Computed values

ZrTeSe4 (space group #10), 2D sheet, 1-layer-thick film | r2SCAN | calculated energy band gap: 1.15 eV
Sn3PbSe2Te2 (space group #42) | LDA | calculated energy band gap: 0.00 eV
Ru2Co (space group P-3m1), (0001) surface, 12.6 Å film | HISS | calculated energy band gap: 0.00 eV
HfTaC2 (space group #129) | HSE03 | calculated energy band gap: 0.00 eV
Fe3Ir8 (space group C2/m), (100) surface, 4.1 Å film | HSE06 | calculated energy band gap: 0.00 eV
Cd3Zn2SSe4 (space group R3m), (11-20) surface, 4.1 Å film | optPBE-vdW | calculated energy band gap: 1.98 eV
CoCuIn3(11-20) surface (space group #156), 4.4 Å thick film | PBEsol+DMFT | calculated energy band gap: 0.00 eV
Pt2ZnGa2 (space group #127) | HSE06 | calculated energy band gap: 0.00 eV
LiBaBi(11-20) surface (space group #194), 5.0 Å thick film | PBEsol | calculated energy band gap: 0.50 eV
ZrW2Mo3N6 (space group #149) | sX-LDA | calculated energy band gap: 0.00 eV
Sr2CdO3(100) surface (space group #71), 10.6 Å thick film | HSE06 | calculated energy band gap: 2.05 eV
Y2Ni3(110) surface (space group #64), 8.8 Å thick film | MS0 | calculated energy band gap: 0.00 eV
CaCl2-type PtO2(100) surface, 8.9 Å thick film | HISS | calculated energy band gap: 1.00 eV [experiment: PtO2 (P-3m1): band gap 1.3 eV (film, optical)]
Mg2GaGe(010) surface (space group #11), 4.0 Å thick film | r2SCAN (remark: doubtful: the gap is so narrow that the bands may be crossed or inverted) | calculated energy band gap: 0.10 eV
Fe9Se8 (space group #225) | HSE06 (remark: doubtful) | calculated energy band gap: 0.00 eV
HfMoO4(110) surface (space group #141), 3.5 Å thick film | HISS | calculated energy band gap: 3.19 eV
YScAu2Ga2 (space group #164) | HISS | calculated energy band gap: 0.00 eV
Ba3FeNb2O9 (space group #164) | HSE06 (remark: doubtful) | calculated energy band gap: 1.69 eV
PtSbAs(001) surface (space group #14), 12.5 Å thick film | PBEsol | calculated energy band gap: 0.00 eV
half-Heusler CePtBi | LDA | calculated energy band gap: 0.00 eV
MgWN2 (space group #194) | GW (G₀W₀@r²SCAN) | calculated energy band gap: 1.60 eV
ordered Na0.75Li0.25CN (space group #6) | HSE06 | calculated energy band gap: 7.33 eV
ordered Ba0.5Sr0.5Cd0.5Hg1.5 (space group #160) | PBEsol | calculated energy band gap: 0.00 eV
Ag8Sb(100) surface (space group #139), 13.0 Å thick film | LDA | calculated energy band gap: 0.00 eV